| crystal | symmetry | case | theory | remark | highest Γ-point phonon frequency [cm⁻¹] | experimental value |
|---|---|---|---|---|---|---|
| ScRh2PtB | No. 123 | on the lattice of ScRh2NiB | PET-OMat-S (machine-learned potential) | without LO-TO splitting | 887 | - |
| Mg3ZnO4 | No. 215 | at 16 GPa | DFT (PBEsol) | without LO-TO splitting | 629 | - |
| InGaPBi | No. 156 | - | PET-OMAD-S (machine-learned potential) | without LO-TO splitting | 312 | - |
| LiSbTe2 | P4mm | - | DFT (PBEsol) | without LO-TO splitting | 191 | - |
| RuAsSe | P21/c | - | r2SCAN meta-GGA | without LO-TO splitting | 305 | - |
| TiPdSi | No. 62 | - | DFT (PBEsol) | without LO-TO splitting | 411 | - |
| SnS2 | No. 166 | +4.5% uniaxial strain along [1-100] | HSE06+D3(BJ) | without LO-TO splitting | 365 | unstrained SnS2 (P-3m1): highest zone-centre phonon 339 cm⁻¹ (single crystal, room-temperature far-infrared reflectivity) |
| CH4 | C2/c | at 6 GPa | r²SCAN+D3(BJ) | without LO-TO splitting | 3242 | - |
| Te | No. 154 | - | HSE06+D3 | without LO-TO splitting | 189 | Te (hexagonal (trigonal) tellurium, P3121): highest zone-centre phonon 141.1 cm⁻¹ (Raman) |
| SnBr2 | No. 12 | at 4 GPa | rVV10 | without LO-TO splitting | 164 | - |
| BaRh | No. 194 | - | MACE-MPA-0 (machine-learned potential) | without LO-TO splitting | 252 | - |
| FeCo2Pb | No. 225 | - | DFT-LDA | without LO-TO splitting | 210 | - |
| Y6InSnC2 | No. 225 | - | DFT-LDA | without LO-TO splitting | 500 | - |
| Ba2HfSe4 | No. 139 | +1.5% biaxial strain in the (001) plane | PET-OMAD-S+D3(BJ) (machine-learned potential) | without LO-TO splitting | 236 | - |
| Sc2H2IBr3 | No. 156 | - | DFT-LDA | without LO-TO splitting | 1076 | - |
| B2Al2P3As | P3m1 | - | DFT-LDA | without LO-TO splitting | 705 | - |
| wurtzite CdS | No. 186 | +0.75% shear strain between [0001] and [1-100] | Stillinger-Weber (force field) | without LO-TO splitting | 384 | CdS (F-43m): highest zone-centre phonon 246 cm⁻¹ (film, 4.1 nm, 100 K, in situ resonant Raman) |
| chalcopyrite ZnSiP2 | I-42d | -1% uniaxial strain along [110] | r2SCAN meta-GGA | without LO-TO splitting | 491 | unstrained ZnSiP2 (I-42d): highest zone-centre phonon 494 cm⁻¹ (optical phonon spectroscopy) |
| Cu2ZnSiSe2Te2 | No. 42 | +2% uniaxial strain along [001], other dimensions held | r2SCAN meta-GGA | without LO-TO splitting | 365 | - |
| Ti4Ni3 | No. 191 | - | PET-OMat-S (machine-learned potential) | without LO-TO splitting | 354 | - |
| Cu6MgAl | Fm-3m | - | DFT (PBEsol) | without LO-TO splitting | 335 | - |
| GaBiS2 | No. 13 | - | PET-OMat-S (machine-learned potential) | without LO-TO splitting | 337 | - |
| TlCu3O2 | No. 3 | - | DFT (PBEsol) | without LO-TO splitting | 719 | - |
| Zn2GeO4 | I-42d | - | DFT (PBEsol) | without LO-TO splitting | 745 | Zn2GeO4 (R-3): highest zone-centre phonon 802 cm⁻¹ (micro-Raman) |